## HgMg₃S₃Se (P3m1)
SCAN results
remark: doubtful: it includes the strain energy of another functional's geometry
formation energy per atom: -1.2 eV per atom

## CoNi (P4/mmm), +1.5% biaxial strain parallel to (001), zero out-of-plane strain
DFT-LDA results
theoretical band-gap energy: 0.0 eV

## Cu₂AlGaO₄ (P3̄m1)
SevenNet-l3i5 (machine-learned potential) results
incompressibility: 164 GPa

## TiN (Fm3̄m), constrained to the ZrN lattice
AM05 results
incompressibility: 89 GPa
lab value: unstrained TiN (rock salt (B1), Fm-3m): bulk modulus 288 GPa

## Rb₂MnF₆ (Fm3̄m), (111) in-plane biaxial strain of -1.6%
AM05 results
volume: 17 Å^3/atom
lab value: unstrained Rb2MnF6 (Fm-3m): volume 16.64 Å³/atom (diffraction)

## Sc₂Ge₂O₅ (P3̄m1)
DFT (PBE) results
remark: doubtful: it includes the strain energy of another functional's geometry
formation energy per atom: -2.1 eV per atom

## MnSnTa2O8 (C2/m), spins alternating (001) planes
HSE06 hybrid DFT results
largest atomic spin magnetic moment: 4.561 Bohr magnetons

## Ga₃NPAs (P3m1), (112̄0) in-plane biaxial strain of +2.4%
DFT (PBEsol) results
a-axis length: 3.736 Å
unit-cell parameter c: 9.347 Å
mass density: 4.942 g/cm³
mean nearest-neighbour distance: 2.190 Å
shortest Ga–neighbor distance in the first coordination shell: 1.971 Å
longest Ga–neighbour distance in the first coordination sphere: 2.509 Å

## rock-salt LaTe (Fm3̄m)
r2SCAN meta-GGA results
electronic DOS in a window of about ±0.2 eV centered on the Fermi energy: 0.675 states/eV per atom
mean carrier speed at the Fermi energy: 6.702 10⁵ m/s

## CaMg₂Bi₂ (P3̄m1), ε_[11̄00] = +1%, uniaxial
PBEsol+D3 results
lowest zone-center optical phonon frequency (negative if imaginary): 61.13 cm^-1

## Hf₃Nb₂O₁₀ (I4/mmm), +2.4% biaxial strain parallel to (001), zero out-of-plane strain
DFT (PBEsol) results
remark: doubtful: two programs disagree under PBEsol
energy difference ΔE with respect to the unstrained lattice: 23.86 meV per atom

## Ba2HgCuO4 (P4/mmm), +2.4% biaxial strain in the (100) plane
PET-OMat-S (machine-learned potential) results
energy difference ΔE with respect to the unstrained lattice: 8.016 meV per atom
average in-plane normal stress (+ tensile, − compressive): 2.794 GPa